{"compound": "CdP2", "space_group": "Pna21", "system": "-1.5% uniaxial strain along [010]", "method": "GGA-PBEsol", "lowest zone-centre optic mode frequency (negative when imaginary) [cm^-1]": 56.67, "average high-frequency dielectric constant": 10.06, "long-wavelength index of refraction (isotropic average)": 3.172, "experiment": "unstrained CdP2 (P43212): refractive index = 3.422 (single crystal, at 632.8 nm, in the basal plane, 293 K); unstrained CdP2 (tetragonal): electronic permittivity = 7.7 (single crystal, along c, 300 K, infrared reflectivity oscillator fit)"}
{"compound": "Pb3SiGe4", "space_group": "Amm2", "system": "lattice parameters set to Sn3SiGe4 values", "method": "optB88-vdW", "electronic DOS in a window of about ±0.2 eV centered on the Fermi energy [states/eV per atom]": 0.169}
{"compound": "calcium iron cobalt silicide (Ca2Fe3CoSi4)", "space_group": "C222", "method": "PET-OMat-S (machine-learned potential)", "formation energy from the elements [eV atom⁻¹]": -0.50}
{"compound": "Rb3Sc3TeSe5", "space_group": "Cm", "method": "r2SCAN+D3(BJ)-ATM", "formation energy from the elements [eV atom⁻¹]": -1.81}